First-principles data

## PdKRbO₂ (Imm2)
DFT-HSE06 results
computed bandgap: 3.21 eV

## LiClO4 (F-43m)
DFT-r2SCAN results
bulk modulus B: 23 GPa

## Mo₉Ba₄S₂₂ (Cm)
r2SCAN+rVV10 results
computed smallest direct gap: 0.45 eV

## Si2AsPH2 (Pm)
DFT-r2SCAN results
volume: 19.7 Å³/atom

## vacancy-ordered double perovskite Cs2SnBr6 (Fm-3m)
an optimally tuned hybrid with spin-orbit coupling results
computed bandgap: 3.54 eV

## Mn₂LiP (F4̄3m)
DFT-r2SCAN results
enthalpy of formation: -0.25 eV atom⁻¹

## NiAs-type CrSe
DFT-r2SCAN results
volume: 19.2 Å³/atom
observed: volume 17.97 Å³/atom (diffraction)

## Zn₃K₂CsAs₃ (P6̄2m), element: K
PBEsol, harmonic results
PBEsol frequency of the lowest zone-center optical mode (imaginary given as negative): 61 cm-1
ω_max(Γ) (PBEsol, no NAC): 252 cm-1
lowest phonon frequency at cell-doubling q-points (PBEsol, negative if imaginary): 32 cm-1
GGA-PBEsol frequency of the leading phonon instability (negative, 0 if absent): 0 cm-1
maximum phonon frequency (PBEsol): 261 cm-1
⟨ω_ph⟩ from PBEsol: 123 cm-1

## Be24B4C11 (Imm2)
r2SCAN+rVV10 results
density: 2.48 g/cm³
formation energy with respect to competing phases: 42 meV/atom
cohesive energy: 5.44 eV atom⁻¹

## TiLi₂S₃ (Immm)
DFT-r2SCAN results
enthalpy of formation: -1.51 eV atom⁻¹

## BaBi2Sb (P4/mmm)
optB86b-vdW results
volume: 32.3 Å³/atom

## MnVB₄ (P6/mmm)
DFT-r2SCAN results
maximum on-site magnetic moment: 3.03 μ_B
spontaneous magnetization: 0.00 T
Fermi-level spin polarization magnitude: 0.0 %
lowest energy among non-FM spin configurations, referenced to FM: -51.6 meV per magnetic atom

## Fe₃MnSbAs (P4mm)
DFT-r2SCAN results
enthalpy of formation: -0.02 eV atom⁻¹

## Al₂Sr₃Si₄ (P6̄2m)
DFT-r2SCAN results
bulk modulus B: 59 GPa

## GaCr2Se4 (Fd-3m)
DFT-PBE results
volume: 22.1 Å³/atom

## RhLaO₃ (Pnma)
DD-r2SCANH with spin-orbit coupling results
E_g^dir − E_g (DD-r2SCANH): 0.00 eV